{"compound": "Al2ClN", "space_group": "Pmn2_1", "method": "LDA", "average volume per atom [Å³/atom]": 16.1}
{"compound": "rutile-type chromium dioxide", "system": "Pnnm before geometry optimization", "method": "MACE-MPA-0 (machine-learned potential)", "average volume per atom [Å³/atom]": 10.1, "measured": "volume = 9.50 Å³/atom (diffraction)"}
{"compound": "rock-salt copper(I) bromide", "method": "PBEsol", "average volume per atom [Å³/atom]": 18.2, "measured": "CuBr (F-43m): volume = 23.09 Å³/atom (diffraction)"}
{"compound": "ordered PtS0.5Se1.5", "system": "2D form, in-plane strain: +2.4%, biaxial", "method": "GFN1-xTB (tight binding)", "energy relative to the unstrained structure [meV/atom]": 9.833, "mean in-plane 2D stress (positive = tensile) [N/m]": 1.618}
{"compound": "CuO8Rh4Zn", "space_group": "F-43m", "system": "under biaxial strain of -3.6% in the (111) plane", "method": "PBE", "electronic density of states near the Fermi level (within about 0.4 eV) [states/eV per atom]": 0.393, "energy relative to the unstrained structure [meV/atom]": 21.43}
{"compound": "moissanite-6H (silicon carbide)", "system": "initially P63mc, polymorph 2", "method": "WC", "remark": "doubtful: it includes the strain energy of another functional's geometry", "E − EZB [meV/atom]": -0.89}
{"compound": "AuCuSn2", "space_group": "P-31m", "method": "LAK", "electronic density of states near the Fermi level (within about 0.4 eV) [states/eV per atom]": 0.297}
{"compound": "arsenopyrite-type RuSSb", "system": "under uniaxial strain of +1.5% in the [010] direction", "method": "WC", "electron effective mass m* [m_e]": 0.67}
{"compound": "CoNiSi2", "space_group": "P4/mmm", "method": "TPSS", "electronic density of states near the Fermi level (within about 0.2 eV) [states/eV per atom]": 0.505, "mean Fermi speed [10⁵ m/s]": 4.005}
{"compound": "ordered Cd0.75Hg0.25S", "space_group": "Cmmm", "method": "PET-OMat-S (machine-learned potential)", "average volume per atom [Å³/atom]": 21.6}
{"compound": "CdO4PbZn", "space_group": "Pmma", "method": "PBE", "theoretical density [g/cm³]": 7.540, "⟨dNN⟩ [Å]": 2.091, "unit cell dimension a [Å]": 6.358, "b-axis lattice constant [Å]": 3.415, "lattice constant c [Å]": 9.108, "Pb-site bond length averaged over the 6 nearest neighbours [Å]": 2.242}
{"compound": "O6SnTi2", "space_group": "C2", "system": "(001) in-plane biaxial strain of +1.5%, no out-of-plane cell relaxation", "method": "B3LYP+D3(BJ)-ATM", "theoretical bandgap energy [eV]": 5.55}
{"compound": "PtSi4Ti3", "space_group": "Pm", "system": "under biaxial strain of +1% in the (001) plane", "method": "PBEsol", "longest Si bond length in the first coordination shell [Å]": 2.744, "(001) out-of-plane strain [%]": -1.347}
{"compound": "N3Sc2Y", "space_group": "P-3m1", "method": "B3LYP", "remark": "doubtful: the step to a band edge, which was taken from another method's bands, may not hold here", "theoretical direct gap Eg,dir [eV]": 2.218}
{"compound": "ordered AlP0.5Sb0.5", "space_group": "P-4m2", "method": "PBE+D3", "average volume per atom [Å³/atom]": 24.8}
{"compound": "Ba3Ti2SnO9", "space_group": "Cmmm", "system": "+1.5% biaxial strain in the (010) plane", "method": "rigid-ion Morse (force field)", "average volume per atom [Å³/atom]": 13.5}
{"compound": "ordered Mg0.5Zn0.5Te", "space_group": "P-4m2", "method": "PBEsol", "enthalpy of formation [eV atom⁻¹]": -0.59}
{"compound": "C2MnO6", "space_group": "P2_1/c", "system": "ferromagnetic", "method": "r²SCAN+D3(BJ)", "unit cell dimension a [Å]": 4.705, "b-axis lattice constant [Å]": 6.705, "lattice constant c [Å]": 7.726, "theoretical density [g/cm³]": 2.421, "⟨dNN⟩ [Å]": 1.351, "β (conventional cell) [°]": 100.1}
{"compound": "Al2GaN3", "space_group": "Cm", "system": "under biaxial strain of -0.75% in the (010) plane", "method": "LDA", "theoretical direct gap Eg,dir [eV]": 3.455, "measured": "Al2GaN3 (alloy, P63mc): band gap = 4.87 eV (film, optical transmittance and reflectance)"}
{"compound": "RuSi2", "space_group": "Fm-3m", "system": "in the unit cell of CoSi2", "method": "WC", "density of states at the Fermi energy [states/eV per atom]": 0.670}
{"compound": "WSeTe", "system": "sheet, +1.2% biaxial strain in its plane", "method": "r2SCAN", "⟨dNN⟩ [Å]": 2.616, "geometric thickness (center to center of the outermost atoms) [Å]": 3.431, "minimum distance from Se to its nearest neighbors [Å]": 2.564, "longest Se bond length in the first coordination shell [Å]": 2.564}
{"compound": "ordered In0.5Al0.5Sb", "space_group": "P3m1", "system": "under biaxial strain of -0.5% in the (0001) plane", "method": "PBEsol", "wavenumber of the lowest-lying optical phonon at the Brillouin zone centre (negative if imaginary) [1/cm]": 35.74}
{"compound": "ordered Sn0.5Ge1.5SiN4", "space_group": "Pm", "method": "PBE+D3(BJ)", "electron effective mass m* [m_e]": 0.31}
{"compound": "NNa2NbO6", "space_group": "R32", "method": "PBE0", "theoretical direct gap Eg,dir [eV]": 4.428}
{"compound": "niccolite (nickel arsenide)", "system": "(0001) in-plane biaxial strain of -3%, no out-of-plane cell relaxation", "method": "MACE-MPA-0 (machine-learned potential)", "wavenumber of the lowest-lying optical phonon at the Brillouin zone centre (negative if imaginary) [1/cm]": 120.4}
{"compound": "O8Ti3W", "space_group": "C2/m", "method": "SCAN", "remark": "doubtful: it includes the strain energy of another functional's geometry", "enthalpy of formation [eV atom⁻¹]": -3.02}
{"compound": "In6PAs5", "space_group": "P3m1", "method": "B3LYP", "theoretical direct gap Eg,dir [eV]": 0.750}
{"compound": "TiCrB3", "space_group": "Cmcm", "system": "on the lattice of TiMoB3", "method": "PBEsol", "electronic density of states near the Fermi level (within about 0.2 eV) [states/eV per atom]": 0.457, "DOS spin polarization near EF [%]": 40.99, "highest spin moment of any atom [μB]": 1.278}
{"compound": "ClCsI2Pb", "space_group": "Pmmm", "method": "GW (G₀W₀@PBE)", "theoretical bandgap energy [eV]": 3.60}
{"compound": "BaNb2O6Pb", "space_group": "P4mm", "system": "under biaxial strain of +2% in the (001) plane", "method": "PBEsol", "(001) out-of-plane strain [%]": -0.951}
{"compound": "SrPb2V6O18", "space_group": "R3m", "method": "PBE+U", "unit cell dimension a [Å]": 9.891, "lattice constant c [Å]": 13.26}
{"compound": "MnNbO3", "space_group": "R3c", "method": "PBE+U", "magnetic moment per atom [μB per atom]": 0.80}